First-principles data

At the EAM (force field) level, monoclinic Al7Pt (No. 12) shows a polycrystalline shear modulus in the Voigt-Reuss-Hill approximation of 43.27 GPa, a polycrystalline Young's modulus (Hill) of 113.8 GPa, a Poisson's ratio from the Hill-averaged bulk and shear moduli of 0.315, a polycrystalline P-wave velocity of 5.621 km s⁻¹, a polycrystalline transverse sound velocity of 2.919 km s⁻¹ and a Debye characteristic temperature from elastic data of 388.5 K.
According to SevenNet-l3i5 (machine-learned potential), tetragonal AgSrO2 (No. 123) (+1.6% [001] uniaxial strain, lateral dimensions fixed) (remark: without LO-TO splitting) has a maximum zone-center phonon frequency (no LO-TO splitting) of 529 cm^-1.
At the LDA level, Heusler YCu2In (Fm-3m) shows a V/N of 16.8 Å³ per atom. Measurements on YCu2In (Fm-3m) find a volume of 17.98 Å³/atom (diffraction).
At the GGA-PBEsol level, Fe4Sn3 (I4/mmm) (remark: doubtful: the cell is unstable against strain in DFT) shows a single-crystal elastic constant C11 of 134.4 GPa, a single-crystal elastic constant C12 of 56.97 GPa, a single-crystal elastic constant C13 of 49.94 GPa, a single-crystal elastic constant C33 of 93.78 GPa and a single-crystal elastic constant C44 of -57.15 GPa.
At the LAK level, NbCu2Pt (P4/mmm) shows a V/N of 15.1 Å³ per atom.
At the vdW-DF3-opt2 level, orthorhombic YMgNO (No. 26) shows a calculated min. direct gap of 1.418 eV.
According to GGA-PBEsol, tetragonal Zr2ScMgC (No. 123) has a V/N of 18.9 Å³ per atom.
At the LDA level, trigonal Ag2PdY3 (No. 164) (at the lattice parameters of Y3PdZn2) shows a calculated bandgap of 0.00 eV.